When SrMg(TeO₃)₂ (space group No. 62) is calculated with r²SCAN, the density is 4.64 g/cm³, the energy above competing phases is 39 meV/atom and the cohesive energy is 4.49 eV/atom.
We ran GGA-PBEsol on Mo₃O₇F₂ (space group No. 38) (wavelength: 555, thickness: 200) and found that its least plasma energy over polarisations is 2.20 eV, its ratio of the second-greatest to the greatest of the three principal plasma energies is 0.75, its width of the clear window above the lowest plasmon is 0.80 eV, its reflectance at 555 nm is 12 %, its plasmonic quality −ε1/ε2 at 555 nm is 0.00 and its lightness L* is 41.
We ran r²SCAN on the (110) surface of SiPO3N (space group P1) and found that its surface energy is 1.6 J/m².
When NaCdSb (space group Pnma) (temperature: 300) is calculated with Boltzmann equation in r2SCAN, the mean lattice thermal conductivity at 300 K by the Boltzmann equation in r2SCAN is 0.94 W/(m K), the lattice thermal conductivity in its worst direction at 300 K by the Boltzmann equation in r2SCAN is 0.65 W/(m K), the ratio of the best direction's lattice thermal conductivity to the worst's at 300 K by the Boltzmann equation in r2SCAN is 1.80, the mean width of the phonons, as a share of their frequency, at 300 K by the Boltzmann equation in r2SCAN is 5.00 % and the share of the lattice thermal conductivity that is tunnelling between modes at 300 K by the Boltzmann equation in r2SCAN is 15.25 %.
When Zn₃MoO₄ (space group No. 131) (temperature: 300) is calculated with Boltzmann equation in r2SCAN+U, the mean width of the phonons, as a share of their frequency, at 300 K by the Boltzmann equation in r2SCAN+U is 0.74 % and the share of the lattice thermal conductivity that is tunnelling between modes at 300 K by the Boltzmann equation in r2SCAN+U is 2.22 %.
When Mo₄RuSi₃ (space group No. 140) is calculated with r²SCAN, the density is 8.42 g/cm³, the energy above competing phases is 71 meV/atom, the cohesive energy is 5.73 eV/atom and the states at Fermi level is 0.72 per eV per atom.
When h-YInO₃ is calculated with r²SCAN, the energy of formation is -2.9 eV per atom.
When Mn₁₀FeGe₉N₂₀ (space group No. 82) is calculated with r²SCAN, the volume is 12 Å³ per atom.
When Ca₂MgTe₃ (space group No. 166) is calculated with r2SCAN+rVV10, the bulk modulus is 45 GPa.
When CsSbTe₄ (space group No. 14) is calculated with r2SCAN+rVV10, the density is 5.36 g/cm³, the energy above competing phases is 53 meV/atom and the cohesive energy is 2.65 eV/atom.
We ran HSE06, on the structure from r2SCAN on AlSnF₅ (space group No. 14) and found that its electronic permittivity in HSE06 is 2.44.
As measured, Zr0.25Nb0.75 (alloy) has a band gap of 0 eV (metallic, no gap). When ZrNb3 (space group Fm-3m) is calculated with r²SCAN, the computed band gap is 0.0 eV.
When ZnSi2Se (space group R3m) is calculated with HSE, the complexity factor of the electrons in HSE06 is 3.1, the electron mass in HSE06, in the lightest direction is 0.23 mₑ, the electron mass in HSE06, in the heaviest direction is 0.35 mₑ, the least vertical distance from the electrons' band to the next, near its edge, in HSE06 is 0.48 eV, the assured complexity factor of the electrons in HSE06 is 3.1 and the assured density-of-states mass of the electrons in HSE06 is 0.63 mₑ.
When WMo3Te8 (space group R3m) is calculated with r2SCAN+rVV10, the net moment is 0.0 μB per atom.
We ran r2SCAN+rVV10 on Sb₂SeS₂ (space group No. 160) and found that its volume is 25 Å³ per atom.
We ran r²SCAN on Mn3Si (space group I4/mmm) and found that its shear modulus is 101 GPa and its Young's modulus is 247 GPa.
Experiment gives SnS (gamma) a bulk modulus of 86 GPa. We ran r2SCAN+rVV10 on SnS (space group No. 198) and found that its bulk modulus is 21 GPa.
In experiments on InP (F-43m), the thermal conductivity is 66 W/(m K) (single crystal). We ran Boltzmann equation in r2SCAN+rVV10 on zinc-blende InP (space group F-43m) (temperature: 300, grain: 20) and found that its mean lattice thermal conductivity at 300 K by the Boltzmann equation in r2SCAN is 70.12 W/(m K), its lattice thermal conductivity in its worst direction at 300 K by the Boltzmann equation in r2SCAN is 70.12 W/(m K), its ratio of the best direction's lattice thermal conductivity to the worst's at 300 K by the Boltzmann equation in r2SCAN is 1.00, its mean width of the phonons, as a share of their frequency, at 300 K by the Boltzmann equation in r2SCAN is 0.30 %, its share of the lattice thermal conductivity that is tunnelling between modes at 300 K by the Boltzmann equation in r2SCAN is 0.00 % and its mean lattice thermal conductivity in r2SCAN with dispersion forces at 300 K in grains of 20 nm is 5.47 W/(m K).
We ran r2SCAN+rVV10 on a (101̄1)-oriented surface of Cs₈Ga₂₇Sb₁₉ (space group No. 146) (remark: may be polar) and found that its surface energy is 0.6 J/m².
We ran r2SCAN, from the optical spectrum on Ta₂C (space group No. 58) and found that its plasma energy of the free electrons is 3.36 eV.
When TiIrPt₆BeSi (space group No. 107) is calculated with r²SCAN, the volume is 15 Å³ per atom.
We ran r2SCAN+rVV10 on the (0001) surface of Tl2SiF6 (space group P-3m1) and found that its surface energy is 0.2 J/m².
In experiments on PbF2 (Pnma), the volume is 16.01 Å³/atom (diffraction). We ran r2SCAN+rVV10 on alpha-PbF2 (space group Pnma) and found that its volume is 16 Å³ per atom.
We ran phonons at Γ and the response to a field (r2SCAN+rVV10) on Sr₂GeI₂ (space group No. 11) (temperature: 600, bands: hse06, carriers: electrons, doping: 19) and found that its static permittivity, as AMSET was given it is 10.3 and its polar phonon's effective energy is 17 meV.